[HISS] LaTaN2O (space group Pmc21), (110) surface, 9.9 Å film: calculated smallest direct gap = 3.508 eV [experiment: bulk LaTaN2O (alloy, Imma): band gap = 2.0 eV (optical measurement)]
[DFT-PBEsol] BrF3PdRb2 (110) (space group Amm2), film 3.6 angstroms in thickness (remark: doubtful: the cells may differ in a second way, such as a distortion that only some of them made, so their differences needn't come from the stated change): calculated smallest direct gap = 2.039 eV
[r2SCAN+rVV10] HfO4Zn2 (010) (space group Pbam), film 9.6 angstroms in thickness: calculated smallest direct gap = 3.322 eV
[HISS] cerium dioxide, thin (111)-oriented layer, approx. thickness 9 Å, Se instead of the outermost O: calculated smallest direct gap = 1.567 eV